Simulation summary

1. WO3 (space group R3c): DFT-r2SCAN volume per atom 13.5 Å3/atom; vs observed: WO3 (P21/c): volume 13.22 Å³/atom (diffraction)
2. Zr$_{2}$Se$_{3}$S$_{3}$ (space group Pm): optB86b-vdW volume per atom 22.8 Å3/atom
3. PtTaTe$_{5}$ (space group Pmma): r2SCAN+D4 volume per atom 29.9 Å3/atom
4. AlHf$_{3}$ (space group P6$_{3}$/mmc): DFT-r2SCAN volume per atom 20.2 Å3/atom
5. ZnHf$_{2}$ (space group I4/mmm): DFT-r2SCAN volume per atom 19.5 Å3/atom
6. ludwigite Ni$_{5}$SnO$_{10}$B$_{2}$: r2SCAN+U volume per atom 9.7 Å3/atom; vs observed: volume 9.66 Å³/atom (diffraction)
7. Mn$_{3}$ZnSr$_{8}$Ge$_{8}$O$_{4}$S$_{24}$ (space group I$\bar{4}$): DFT-r2SCAN volume per atom 23.4 Å3/atom
8. Fe$_{8}$Cu$_{16}$SbSi$_{7}$Se$_{32}$ (space group C2): DFT-r2SCAN volume per atom 21.4 Å3/atom
9. InSc$_{3}$N$_{2}$ (space group P6$_{3}$/mmc): DFT-r2SCAN volume per atom 15.2 Å3/atom
10. NiCO3 (space group R-3c): DFT-r2SCAN volume per atom 8.9 Å3/atom; vs observed: volume 8.98 Å³/atom (diffraction)
11. Al$_{7}$Sc$_{8}$CoF$_{48}$ (space group R$\bar{3}$): DFT-r2SCAN volume per atom 13.0 Å3/atom
12. Nb24B16P (space group I4/m), no spin: DFT-r2SCAN volume per atom 12.9 Å3/atom